* GeSb2S4 in R-3m: r2SCAN+rVV10 G 26 GPa, modulus of elasticity in tension 65 GPa
* Sc2GaTiO6 in Pna21: r2SCAN+U (remark: the magnetic order is undecided) net spin moment 0.10 μB per atom
* B-type lutetium sesquioxide, no spin: r²SCAN mean atomic volume 12.8 Å^3/atom; vs expt.: Lu2O3 (I213): volume = 14.02 Å³/atom (diffraction)
* Sn3O5 in P2/m: r2SCAN+rVV10 heat of formation -1.79 eV per atom
* PdScTe3 in P-6m2, no spin: r2SCAN+rVV10 D_calc 6.59 g/cm³, crystal binding energy relative to isolated atoms 4.07 eV per atom, DOS at EF 0.453 per eV per atom
* ZnGeF4 in R-3m: r²SCAN net spin moment 0.00 μB per atom
* CuMoF5 in C2/c: r2SCAN+U G 26 GPa, modulus of elasticity in tension 67 GPa
* NaNi4O8 in C2/m: r2SCAN, from the Fermi surface direction-averaged plasma frequency 1.40 eV
* Ti5B8N in R-3m, compare: mixture: PBEsol against the same mixture relaxed again PBEsol energy relative to the mixture of competing phases 31 meV per atom
* Pd2TiTl in Fm-3m: r²SCAN net spin moment 0.00 μB per atom
* NiAuTe in Cc: r2SCAN+rVV10 heat of formation -0.10 eV per atom
* Mn4Fe3Se8 in P-3m1, (02-21) facet: r²SCAN surface formation energy 0.34 J/m^2
* Cu2WTcO6 in R-3: r2SCAN+U calculated direct band gap 0.46 eV
* Cu3In2Sb4 in P3: r2SCAN+rVV10 heat of formation -0.05 eV per atom
* Cs2SnI4 in Cmce: r²SCAN clamped-ion permittivity ε∞ computed with the r2SCAN functional 5.20
* Bi3O4 in P-1: r2SCAN+rVV10 mean atomic volume 17.6 Å^3/atom
* ZrMnGe in Pnma, (112) facet: r²SCAN work function 4.13 eV
* Ga2MoO5 in P21/c: r²SCAN heat of formation -2.06 eV per atom
* Ba4Mn2TaSbO11F in Cmc21: r²SCAN maximum local magnetic moment 3.88 μB, saturation magnetisation μ_0M_s 0.00 T, energy of the lowest non-ferromagnetic order relative to the ferromagnetic state -12 meV per magnetic atom
* ZnCo2MnO4 in Pmc21: r2SCAN+U net spin moment 0.12 μB per atom
* Cu4AuPO4 in P-1: r2SCAN+rVV10 (remark: the magnetic order is undecided) net spin moment 0.09 μB per atom
* ZnNi2GeO5 in Imma: r2SCAN+U net spin moment 0.00 μB per atom
* Fe5Pt2 in R-3m, double counting: fixed, bands: r2scan, kelvin: 600: r2SCAN+DMFT at 600 K with a fixed double counting, paramagnetic DMFT spectral gap in the paramagnetic state 0.0 eV, largest long-lived local moment along one axis in paramagnetic DMFT 2.50 μB, maximum DMFT instantaneous local moment √⟨m_z²⟩ 2.74 μB
* Zr3NbC4 in R-3m: r²SCAN heat of formation -0.92 eV per atom
* WGe2 in Pnma, (210) surface: r²SCAN surface formation energy 1.94 J/m^2
* Mn2AlO2F3 in P-1: r2SCAN+U mean atomic volume 12.0 Å^3/atom
* CsRuO3(ClO3) in R-3m: r²SCAN mean atomic volume 19.6 Å^3/atom
* CuMnVSe4 in I222: r2SCAN+rVV10 maximum local magnetic moment 4.12 μB, saturation magnetisation μ_0M_s 0.00 T, energy of the lowest non-ferromagnetic order relative to the ferromagnetic state -8 meV per magnetic atom
* akimotoite (MgSiO3) in R-3: r²SCAN D_calc 3.81 g/cm³, energy relative to the most stable decomposition products 109 meV per atom, crystal binding energy relative to isolated atoms 5.94 eV per atom; vs expt.: density = 3813 kg/m³ (ilmenite)
* permanganate of potash in Pnma: HSE06 calculated band gap 3.27 eV
* DyNiSb2 in P4/nmm: r²SCAN mean atomic volume 22.1 Å^3/atom
* TaB6 in R-3m, no spin: r²SCAN mean atomic volume 8.2 Å^3/atom